Fe-Ga compound Fe6Ga (space group C2/m)
functional: r2SCAN
remark: 42% if the elements aren't told apart
Wulff area fraction of the main facet family: 17 %

Rb2US4 (rubidium uranium sulfide) (space group I4/mmm)
functional: r²SCAN+rVV10
magnetic moment: 0.00 μB per atom

Zr3W(P2O7)4 (space group P1)
functional: r2SCAN
remark: the magnetic order is undecided
magnetic moment: 0.05 μB per atom

Tl2Hg3Te4 (thallium mercury telluride) (space group C2/c)
functional: r²SCAN+rVV10
density: 8.72 g/cm3
decomposition energy ΔEd (compound minus competing phases): -18 meV atom⁻¹
cohesive energy per atom: 2.12 eV/atom

ordered CdTe0.25Se0.25S0.5 (space group I-42m)
functional: the study of doping limits (r²SCAN+rVV10, against HSE06's band edges)
depth of the n-type pinning level below the bottom of the conduction band: -0.75 eV
p-type doping limit relative to the valence band maximum: -0.05 eV

Cu2GaAlTe4 (space group I-4)
functional: HSE06
calculated minimum direct band gap: 1.66 eV
bandgap calculated with spin–orbit coupling (SOC): 1.34 eV
lab value: Cu2GaAlTe4 (alloy, I-42d): band gap 1.45 eV (nanostructure)

La-Zr-Ir compound LaZrIr (space group P4/nmm)
functional: r2SCAN
density: 9.40 g/cm3
decomposition energy ΔEd (compound minus competing phases): -31 meV atom⁻¹
cohesive energy per atom: 6.34 eV/atom
D(EF): 1.10 per eV per atom

MgRh3 (space group Imm2), (121) surface
functional: PBEsol
surface energy γ: 2.12 J m⁻²